monoclinic BeHgS₂ (space group Cm) (+1.5% (001) biaxial strain) was studied in DFT-PBEsol (remark: doubtful), where its static dielectric constant equals 14.0. Within DFT-PBEsol, trigonal HgCdSTe (space group P3m1) is found to have a ΔHf of -0.31 eV per atom. Experiment gives HfO2 (P21/c) a smallest direct gap of 5.61 eV (monoclinic, powder, 300 K, diffuse reflectance). Within GW (G0W0 from r2SCAN), monoclinic HfO₂ (space group P2₁/c) is found to have a theoretical minimum direct band gap of 5.911 eV. Hf4ZrS9Te (space group P3m1) (+1.5% uniaxial strain along [11-20]) was studied in r2SCAN+D3(BJ) (remark: without LO-TO splitting), where its highest optical phonon frequency at Γ equals 346 1/cm. rhombohedral Cd₃HgZn₃Te₇ (space group R3m) was studied in DFT-r2SCAN, where its average volume per atom equals 32.4 Å³ per atom. tetragonal In₅AlAs₆ (space group P4̄m2) was studied in DFT-r2SCAN (remark: doubtful: two programs disagree under PBEsol), where its κph ∥ c at 300 K equals 12.22 W m⁻¹ K⁻¹. Within DFT-HSE06, tetragonal ordered LaAs₀.₅Sb₀.₅ (space group P4/mmm) is found to have a theoretical bandgap energy of 0.00 eV. Ta2Pt3 (space group I4/mmm) was studied in DFT-r2SCAN, where its bulk modulus K equals 255 GPa. Within DFT-r2SCAN, cubic MgAu₃B (space group Pm3̄m) is found to have a density ρ of 12.42 g/cm3, a mean NN distance of 2.369 Å, a cell parameter a of 4.375 Å and an average nearest-neighbor distance at the 2-coordinate Au site of 2.187 Å. Within DFT-PBEsol, ZrNbAl4 (space group F-43m) (+1% biaxial strain in the (001) plane, other dimensions held) is found to have a lowest optical-branch frequency at the BZ center (negative for an imaginary mode) of 134.0 1/cm. Within MACE-MPA-0 (machine-learned potential), trigonal LiTlZrF₆ (space group P312) (+1.5% (0001) biaxial strain) is found to have an average volume per atom of 18.7 Å³ per atom. CeCuGe (space group P63/mmc) was studied in PET-OMat-S (machine-learned potential) (remark: without LO-TO splitting), where its highest optical phonon frequency at Γ equals 225 1/cm. Within rVV10, rhombohedral ordered Zr₀.₇₅Ti₀.₂₅Se₂ (space group R3̄m) (remark: without LO-TO splitting) is found to have a highest optical phonon frequency at Γ of 252 1/cm. tetragonal Na₂Mg₂PSb (space group P4mm) was studied in BLYP, where its average volume per atom equals 25.6 Å³ per atom. Within DFT-PBEsol, trigonal SrSn₂ (space group P3̄m1) is found to have a c33 of 43.13 GPa, a c44 of 27.99 GPa, a direction-averaged ωp of 1.800 eV, a ħω_p,ab of 2.005 eV, a Drude plasma frequency for light polarized along c of 1.294 eV and a direction-averaged resistivity scaling figure of merit (ρ0λ) of 86.44 10⁻¹⁶ Ω m². orthorhombic NaH₂SI (space group Pmma) was studied in DFT-r2SCAN, where its average volume per atom equals 24.3 Å³ per atom.